Simulation summary

Calculations on ordered Bi2Te1.5Se0.5S (space group Cm) with rev-vdW-DF2 yield an energy of mixing from Bi2Te2S and Bi2Se2S in the C2/m structure of 3.064 meV/atom.

Calculations on a (100)-oriented ordered Cd0.25Zn0.75O surface (space group I-42m) (7.0 Å thick) with DFT (r2SCAN) yield a surface energy of 2.05 J/m².

Calculations on iron(III) oxide (space group R-3c) with DFT-PBEsol yield a density of states within about 0.4 eV of the Fermi level of 0.743 states/eV per atom, a spin polarisation near the Fermi level of -78.72 % and a largest spin moment on one atom of 0.893 μB. Experimentally, it has an ordered moment of 5 μB (α, corundum, for Fe, approximate, neutron diffraction).

With hybrid DFT (HSE06), we obtain for the (010) surface of Zr2Ti3Ge4 (space group P21/c) (10.3 Å film) a computed band gap of 0.00 eV.

Calculations on a neutral Mg interstitial in Sr2MgAu3Ga4 (space group P-4m2) (30-atom cell, from the pure elements) with r²SCAN-L (remark: doubtful: it includes the strain energy of another functional's geometry) yield a formation energy of 2.18 eV.

Calculations on In2AlSb3 (space group Cm) with DFT-PBEsol yield a volume of 25.4 Å³ per atom.

Calculations on a (100)-oriented barium trisulfide surface (space group Aea2) (10.3 Å thick) with HISS yield a computed band gap of 2.63 eV. In experiments on BaS3 (P-421m), the optical gap is 2.6 eV (give or take 0.1, at room temperature, from a Tauc plot of transmittance, on a polycrystalline film).

With DFT-PBEsol, we obtain for a (110)-oriented Ta5Pd surface (space group P4/mmm) (7.0 Å thick) a density of states within about 0.2 eV of the Fermi level of 1.271 states/eV per atom.

Calculations on a (100) film of K2MgGeSe4 (about 12 Å thick (on the ordered crystal's own axes), with Te for the outermost Se) with vdW-DF yield an electron affinity of 3.88 eV.

With hybrid DFT (HSE06), we obtain for a (10-10)-oriented HfCu2Al surface (space group P63/mmc) (10.8 Å thick) (remark: doubtful: it includes the strain energy of another functional's geometry) a surface energy of 2.37 J/m².

With PBEsol+DMFT, we obtain for Fe4NiGa2 (space group C2/m) a largest lasting moment of a d shell in the paramagnet of 1.934 μB and a largest instantaneous moment of a d shell of 2.397 μB.

Calculations on the (010) surface of Cu3GeO4 (space group Pmn21) (10.9 Å film) with DFT (r2SCAN) yield a spin polarisation near the Fermi level of -97.03 % and a largest spin moment on one atom of 0.373 μB.